First-principles data

1. orthorhombic Co4 Ni1 (space group #71): HSE06 (remark: doubtful: the cell isn't fully relaxed) cell volume per atom 11.6 Å³ per atom
2. tetragonal C1 Ru2 Y1 Zn2 (space group #123): r2SCAN cell volume per atom 15.0 Å³ per atom
3. Ba2Sr3Pd (space group Immm), -0.8% biaxial strain in the (001) plane: r2SCAN cell volume per atom 50.5 Å³ per atom
4. tetragonal C5 Si4 Zr1 (space group #82): PBEsol cell volume per atom 11.3 Å³ per atom
5. Ag3Sb (space group Pmmn), +2.25% biaxial strain in the (010) plane: r2SCAN+SOC cell volume per atom 19.9 Å³ per atom; vs experiment: unstrained Ag3Sb (Pmmn): volume 19.03 Å³/atom (diffraction)
6. tetragonal ordered Sr$_{0.5}$Ca$_{0.5}$F$_2$ (space group #123), superlattice, 1/1 stacking: PBEsol cell volume per atom 14.6 Å³ per atom
7. tetragonal Au1 In1 Ni2 (space group #123): PBEsol cell volume per atom 14.1 Å³ per atom
8. cubic Co1 Mn2 Sn1 (space group #216), [111] axis strained uniaxially by -1.2%: HSE03 cell volume per atom 15.2 Å³ per atom
9. R-phase BiFeO$_3$, (10$\bar{1}$0)-plane biaxial strain: +1%: r2SCAN cell volume per atom 12.6 Å³ per atom; vs experiment: unstrained BiFeO3 (R3c): volume 12.40 Å³/atom (10 K, diffraction)
10. monoclinic In1 Lu7 O12 (space group #6): PBEsol cell volume per atom 11.8 Å³ per atom
11. AuCu5Al2 (space group I4/mmm): optPBE-vdW cell volume per atom 13.6 Å³ per atom
12. hexagonal N1 Nb1 (space group #189): HISS cell volume per atom 11.1 Å³ per atom; vs experiment: N1 Nb1 (Fm-3m): volume 10.52 Å³/atom (diffraction)